tetragonal TaAl in P4/mmm by DFT (PBEsol) => theoretical density 10.51 g/cm3, ⟨dNN⟩ 2.807 angstrom, lattice parameter a 2.807 angstrom, c 4.169 angstrom, shortest distance between aluminum and a neighbouring atom 2.807 angstrom
WC-type molybdenum mononitride by DFT (PBEsol) => atomic volume 9.9 Å^3/atom [observed: MoN (P63mc): volume 10.01 Å³/atom (diffraction)]
cubic MgHgAl4O8 in F-43m by PBE0@PBE => calculated lowest direct band-gap energy E_dir 4.821 eV
Mg4TiSnO8 in P2/m by DFT (PBEsol) => atomic volume 10.7 Å^3/atom
hexagonal InAlO3 in P63/mmc by rSCAN => calculated lowest direct band-gap energy E_dir 3.310 eV
rhombohedral Be2Zn3S4Se in R3m by PET-MAD-S 1.6+D3(BJ) (machine-learned potential) => K0 80 GPa
L10 platinum manganese by PET-OMat-S (machine-learned potential) (remark: not the ground state) => elastic tensor component C44 88.84 GPa, ν_VRH 0.294, isotropic aggregate VP 4.093 km s⁻¹, polycrystalline shear wave velocity 2.212 km s⁻¹, elastic Debye temperature θD 298.1 K
cubic SnSiO3 in Pm-3m by DFT (PBEsol) => atomic volume 10.0 Å^3/atom
orthorhombic Pt3Cu in Pmmm, 7.5 GPa by PET-MAD-S 1.6 (machine-learned potential) (remark: without LO-TO splitting) => highest phonon wavenumber at q = 0 (without LO–TO splitting) 218 cm⁻¹
Sr2ScCrO5 in Ima2 by PBE+U => lattice parameter a 15.85 angstrom, b-axis lattice constant 5.896 angstrom, c 5.747 angstrom
rhombohedral yttrium scandate in R-3c by WC => electron band mass 0.63 m0
tetragonal Pb2TiFeO6 in P4/mmm by DFT (PBEsol) => formation energy per atom -1.78 eV/atom
trigonal Pb4AlGa3Si4H4 in P3m1 by DFT (PBEsol) => formation energy per atom 0.23 eV/atom
ScTaV2Re2 in Imm2, at 8 GPa by DFT (PBEsol) => lattice parameter a 5.018 angstrom, b-axis lattice constant 5.106 angstrom, c 7.128 angstrom, theoretical density 12.73 g/cm3, ⟨dNN⟩ 2.659 angstrom, minimum first-shell distance around Re 2.524 angstrom
double perovskite cesium sodium lanthanum chloride by DFT (PBEsol) (remark: doubtful) => directional harmonic mean hole mass ⟨1/mh*⟩⁻¹ 2.069 m0
hexagonal AgCu2Sn in P-6m2, (0001) in-plane biaxial strain of -1.6% by DFT (PBEsol) => electronic density of states near the Fermi level (within about 0.2 eV) 0.427 states/eV per atom, average band velocity magnitude at EF 9.483 10⁵ m/s, ΔE vs. the undeformed cell 4.733 meV/atom, mean in-plane stress σ∥ (positive = tensile) -2.549 GPa
orthorhombic ordered W0.25Mo0.75Te2 in Imm2, under uniaxial strain of -0.75% in the [001] direction by rVV10 => ΔE vs. the undeformed cell 0.493 meV/atom, uniaxial stress (+ tensile, − compressive) -0.806 GPa
Sn3N4 in I-43d by optB86b-vdW (remark: doubtful: the gap is so narrow that the bands may be inverted) => electron band mass 0.12 m0
tetragonal BaPbZr2O6 in I-42m by DFT (PBEsol) => minimum optical phonon frequency ω_min at the Γ point (imaginary modes negative) -75.62 cm⁻¹, average ε∞ 5.837, zero-frequency electronic refractive index (directional average) 2.416, ne − no 0.033
Cd3SSe2 in I-4m2 by r2SCAN meta-GGA (remark: without LO-TO splitting) => highest phonon wavenumber at q = 0 (without LO–TO splitting) 258 cm⁻¹
MgCd2ZnSe4 in I-4, +2.4% biaxial strain in the (001) plane by DFT (PBE) => directional harmonic mean hole mass ⟨1/mh*⟩⁻¹ 0.256 m0, ΔE vs. the undeformed cell 4.195 meV/atom, mean in-plane stress σ∥ (positive = tensile) 1.077 GPa
AlSb in F-43m, +0.8% uniaxial strain along [110] by PBE0 => calculated bandgap energy 2.40 eV [observed: unstrained AlSb (F-43m): band gap 1.6 eV (300 K)]
triclinic NaLiLa2Ti4O12 in P1 by DFT (PBEsol) => formation energy per atom -3.17 eV/atom
Ba2AlTaO6 in P4/mmm, +1% biaxial strain in the (100) plane by DFT (PBEsol) => calculated bandgap energy 0.92 eV